First-principles data

CuAu-ordered AgInSe2 [P-4m2], +1.5% biaxial strain in the (110) plane / MACE-MPA-0+D3(BJ) (machine-learned potential) / elastic strain energy 0.666 meV/atom / mean in-plane stress σ$_{∥}$ (positive = tensile) 0.259 GPa
Mn$_{6}$IrPt [P$\bar{6}$m2] / r²SCAN / theoretical bandgap 0.0 eV
zinc-blende GaSb / PBEsol / Hill shear modulus 30.37 GPa / Hill-averaged Young's modulus 75.93 GPa / C$_{11}$ 79.69 GPa / C$_{12}$ 36.08 GPa / C$_{44}$ 37.92 GPa / ν (Hill average) 0.250 [observed: shear modulus 34.2 GPa (isotropic average of measured elastic constants), Young's modulus 85 GPa (polycrystal, 298 K), C11 88.5 GPa (cubic, 298 K), C12 40.4 GPa (single crystal, 298 K, adiabatic), C44 43.16 GPa (298 K, ultrasonic wave velocities), Poisson's ratio 0.31 (zincblende)]
TlGaPAs [Pmm2], +1.5% biaxial strain in the (001) plane / MACE-MPA-0 (machine-learned potential) / softest optical mode frequency at q = 0 (negative if unstable) 49.68 cm-1
Zn$_{2}$SnGeO$_{6}$ [R3], (0001) in-plane biaxial strain of -1.2% / LDA / unit cell dimension a 5.040 Å / unit-cell edge length c 13.78 Å / ρ$_{calc}$ 6.869 g cm⁻³ / nearest-neighbor distance averaged over all atoms 1.923 Å / shortest Ge–neighbor distance in the first coordination shell 1.867 Å / longest Ge bond length in the first coordination shell 1.943 Å
TiNb [Pm$\bar{3}$m] / r²SCAN / atomic volume 17 Å³ per atom
Ga3Al3N4As2 [Pmm2] / PET-OMat-S (machine-learned potential) / elastic Debye temperature θ$_{D}$ 478.6 K
BeCdSi$_{2}$P$_{4}$ [I$\bar{4}$], at a pressure of 16 GPa / PBE / unit cell dimension a 5.139 Å / unit-cell edge length c 10.06 Å / ρ$_{calc}$ 3.768 g cm⁻³ / nearest-neighbor distance averaged over all atoms 2.152 Å / shortest P–neighbor distance in the first coordination shell 2.087 Å / longest P bond length in the first coordination shell 2.406 Å
MgGeN$_{2}$ [R3m], (0001) in-plane biaxial strain of -0.75% / r²SCAN / elastic strain energy 1.738 meV/atom / mean in-plane stress σ$_{∥}$ (positive = tensile) -2.829 GPa
Ni$_{2}$InSb [P2$_{1}$], at a pressure of 8 GPa / LDA / atomic volume 15 Å³ per atom
Li$_{4}$In$_{3}$GaSe$_{8}$ [R3m] / PBEsol (remark: doubtful: it includes the strain energy of another functional's geometry) / formation enthalpy -0.8 eV/atom
BiSbSTe$_{2}$ [Pm], (001) plane strained biaxially by +2.25%, remaining dimensions unchanged / PBEsol / nearest-neighbor distance averaged over all atoms 2.829 Å / shortest Sb–neighbor distance in the first coordination shell 2.568 Å / longest Sb bond length in the first coordination shell 2.771 Å